Calculated properties

At the DFT (r2SCAN) level, BaSr₃B₈S₁₆ [P222, No. 16] shows an average volume per atom of 20.1 A^3/atom. At the r²SCAN+rVV10 level, Zn₃SnAs₂Te₂ [P4̄m2, No. 115] shows an average volume per atom of 26.5 A^3/atom. At the r²SCAN+rVV10 level, UOTe [P4/nmm, No. 129] shows an average volume per atom of 20.2 A^3/atom. In the lab, UOTe (P4/nmm) shows a volume of 20.12 Å³/atom (diffraction). At the r²SCAN+U level, La₁₄Zn₁₀O₃₁ [Pm, No. 6] shows an average volume per atom of 13.9 A^3/atom.